[GGA-PBEsol] CGe4Si (I-4m2, no. 119), at 3 GPa: average volume per atom = 18 Å^3/atom
[r2SCAN+rVV10] Ge2P6SiZn3 (C2, no. 5): average volume per atom = 19 Å^3/atom
[PET-MAD-S 1.6 (machine-learned potential)] ordered Ga0.75Al0.25N (I-42m, no. 121), +2.4% biaxial strain in the (001) plane: average volume per atom = 11 Å^3/atom
[HSE06 hybrid DFT] CuMgO2 (Cmme, no. 67): average volume per atom = 9 Å^3/atom
[GGA-PBEsol] Ge2Li3Rh6Si (Immm, no. 71): average volume per atom = 12 Å^3/atom
[HSE06 hybrid DFT] CaSe2Sn (P4/mmm, no. 123): average volume per atom = 27 Å^3/atom
[DFT-LDA] NTi3 (P6322, no. 182): average volume per atom = 13 Å^3/atom
[PET-OMat-S (machine-learned potential)] GeHf (Pnma, no. 62): average volume per atom = 19 Å^3/atom
[GGA-PBEsol] ordered Ta0.2Nb0.8 (R-3m, no. 166): average volume per atom = 18 Å^3/atom
[LAK] Bi4O4STe (Cmmm, no. 65): average volume per atom = 20 Å^3/atom
[GGA-PBEsol] ordered PbSe1.5S0.5 (Fmm2, no. 42): average volume per atom = 25 Å^3/atom
[r2SCAN+SOC] AgCuSn2 (P4/mmm): average volume per atom = 20 Å^3/atom
[DFT-LDA] CsCl-type LiPd (Pm-3m): average volume per atom = 12 Å^3/atom [observed: volume = 13.31 Å³/atom (diffraction)]
[SevenNet-l3i5 (machine-learned potential)] Br2Cl4HfRb2 (I4/mmm, no. 139): average volume per atom = 34 Å^3/atom
[r2SCAN+rVV10] CaGeNi4P2 (P4/mmm, no. 123): average volume per atom = 14 Å^3/atom
[CHGNet 0.3.0+D3(BJ) (machine-learned potential)] ClInS (P3m1, no. 156) (remark: doubtful: it relaxed to a cell whose proportions differ from the given one's by over 8%): average volume per atom = 28 Å^3/atom
[HSE06 hybrid DFT] AuCdRhZn3 (I4/mmm, no. 139): average volume per atom = 16 Å^3/atom
[SG4] C2MoSc (P63/mmc, no. 194): average volume per atom = 11 Å^3/atom
[MACE-MPA-0 (machine-learned potential)] Al2AsInP2 (I-4m2, no. 119), -1.5% biaxial strain in the (110) plane: average volume per atom = 23 Å^3/atom
[optB88-vdW] rhombohedral barium titanium oxide (R3m, no. 160), +0.75% uniaxial strain along [11-20]: average volume per atom = 13 Å^3/atom [observed: unstrained BaTiO3 (R3m): volume = 12.85 Å³/atom (diffraction)]
[DFT-LDA] CaLi (Pm-3m): average volume per atom = 29 Å^3/atom
[r2SCAN meta-GGA] AgCu2Zn4 (I4/mmm, no. 139): average volume per atom = 14 Å^3/atom
[GGA-PBEsol] ordered Sr1.5Ca0.5Zn (P4/mmm, no. 123): average volume per atom = 34 Å^3/atom
[HSE06 hybrid DFT] ordered InP0.2Sb0.8 (R3m, no. 160): average volume per atom = 33 Å^3/atom